Simulation summary

PBEsol predicts that the beryllium magnesium zinc sulfide BeMgZn<sub>2</sub>S<sub>4</sub> [P-42m, #111] (under biaxial strain of -1.5% in the (100) plane) has a low-frequency dielectric constant of 8.2.

B3LYP gives the potassium cobalt oxide KCoO<sub>2</sub> [P4/nmm, #129] (under biaxial strain of +2% in the (001) plane) (remark: not the ground state; without LO-TO splitting) a top zone-centre optical mode of 785 cm^-1.

MS-B86bl predicts that Zr<sub>3</sub>BC<sub>3</sub> [P4/mmm, #123] has a formation energy per atom of -0.78 eV per atom.

HSE06+D3(BJ) gives ordered Zr<sub>0.5</sub>Ti<sub>0.5</sub>SnSSe<sub>3</sub> [Cm, #8] (remark: doubtful: it includes the strain energy of another functional's geometry) an enthalpy of mixing ΔH<sub>mix</sub> from the P3m1 end members TiSnSSe<sub>3</sub> and ZrSnSSe<sub>3</sub> of 2.308 meV atom⁻¹.

PBEsol predicts that the sodium indium gallium oxide Na<sub>3</sub>In<sub>2</sub>GaO<sub>6</sub> [P-31m, #162] (uniaxially strained by +2% along [0001]) has an atomic volume of 12.2 A^3/atom.

r2SCAN predicts that the hafnium titanium silicide Hf<sub>2</sub>TiSi<sub>6</sub> [C222, #21] has a dimensionless electron–phonon coupling λ<sub>el</sub>-ph of 0.411 and an electron mean free path at 300 K of 8.380 nm.

PBEsol predicts that ordered SrTe<sub>0.25</sub>Se<sub>0.75</sub> [R-3m, #166] has an elastic stiffness c13 of 29.66 GPa, an elastic stiffness c33 of 68.70 GPa, an elastic stiffness c44 of 35.62 GPa, a Poisson's ratio (Voigt–Reuss–Hill average) of 0.238, a polycrystalline P-wave velocity of 4.071 km s⁻¹ and a polycrystalline transverse sound velocity of 2.389 km s⁻¹.

PBEsol predicts that ordered In<sub>0.25</sub>Ga<sub>0.5</sub>Al<sub>0.25</sub>P<sub>0.5</sub>As<sub>0.5</sub> [Cm, #8] has a maximum zone-centre vibrational frequency of the computational cell of 417.1 cm^-1 and an enthalpy of mixing ΔH<sub>mix</sub> from the Cm end members In<sub>3</sub>AlP<sub>2</sub>As<sub>2</sub> and Ga<sub>3</sub>AlP<sub>2</sub>As<sub>2</sub> of 13.01 meV atom⁻¹.

SevenNet-l3i5 (machine-learned potential) gives CsLiGeF6 [P312] an elastic stiffness c44 of 12.15 GPa, a Poisson's ratio (Voigt–Reuss–Hill average) of 0.296, a polycrystalline P-wave velocity of 3.514 km s⁻¹, a polycrystalline transverse sound velocity of 1.893 km s⁻¹ and an elastic-constant Debye temperature T<sub>D</sub> of 242.2 K.

r2SCAN predicts that the strontium mercury fluoride SrHgF<sub>4</sub> [P4/mmm, #123] has a median optical transition energy of 12.06 eV.

PBEsol gives the potassium sodium scandium selenide KNa<sub>2</sub>Sc<sub>3</sub>Se<sub>6</sub> [Cm, #8] a low-frequency dielectric constant of 17.2.

PBEsol gives Mo<sub>3</sub>Co intermetallic [Pm-3n, #223] an atomic volume of 14.1 A^3/atom.

vdW-DF2 gives RuCo<sub>3</sub>Al<sub>4</sub> intermetallic [P4/mmm, #123] an atomic volume of 12.9 A^3/atom.

HSE06 predicts that TiNbMoGa intermetallic [Cmm2, #35] has a DOS near E<sub>F</sub> (about ±0.4 eV) of 0.334 states/eV per atom.

AM05 gives the gallium aluminum nitride GaAl<sub>2</sub>N<sub>3</sub> [P6<sub>3</sub>mc, #186] (under biaxial strain of -0.5% in the (0001) plane) a calculated minimum direct band gap of 3.173 eV. Experiment gives GaAl2N3 (alloy, P63mc) a band gap of 4.87 eV (film, optical transmittance and reflectance).

r2SCAN predicts that β-CuPd (-1.5% biaxial strain in (111), no Poisson relaxation) has a DOS near E<sub>F</sub> (about ±0.2 eV) of 0.792 states/eV per atom, an average v<sub>F</sub> of 3.549 10⁵ m/s, a strain-induced change in total energy of 8.023 meV atom⁻¹ and an average of the two in-plane principal stresses (tension taken as positive) of -6.779 GPa.